How well do first-principles methods describe tetragonal VIr?

### Lattice constant c
| source | value | notes |
|---|---|---|
| DFT (PBEsol) | 3.64 Å | calculated |
| r2SCAN meta-GGA | 3.64 Å | calculated |
| experiment | 3.651 Å | diffraction |
| experiment | 3.68 Å | tetragonally distorted CsCl type |

### Lattice constant a
| source | value | notes |
|---|---|---|
| DFT (PBEsol) | 2.72 Å | calculated |
| r2SCAN meta-GGA | 2.74 Å | calculated |
| experiment | 2.77 Å | diffraction |
| experiment | 2.74 Å | tetragonally distorted CsCl type |
| experiment | 2.748 Å | diffraction |

### Volume
| source | value | notes |
|---|---|---|
| SOGGA | 13.36 Å³/atom | calculated |
| PET-MAD-S 1.6 (machine-learned potential) | 13.67 Å³/atom | calculated |
| r2SCAN meta-GGA | 13.7 Å³/atom | calculated |
| rMS-RPBEl | 13.59 Å³/atom | calculated |
| DFT-LDA | 13.16 Å³/atom | calculated |
| DFT (PBEsol) | 13.46 Å³/atom | calculated |
| PBEsol+D3(BJ)-ATM | 13.18 Å³/atom | calculated |
| HSE06 hybrid DFT | 13.44 Å³/atom | calculated |
| GAM | 13.79 Å³/atom | calculated |
| SCAN | 13.27 Å³/atom | calculated |
| PET-OMAD-S (machine-learned potential) | 13.44 Å³/atom | calculated |
| TPSS | 13.68 Å³/atom | calculated |
| revPBE | 14.08 Å³/atom | calculated |
| DFT (PBE) | 13.89 Å³/atom | calculated |
| experiment | 13.79 Å³/atom | diffraction |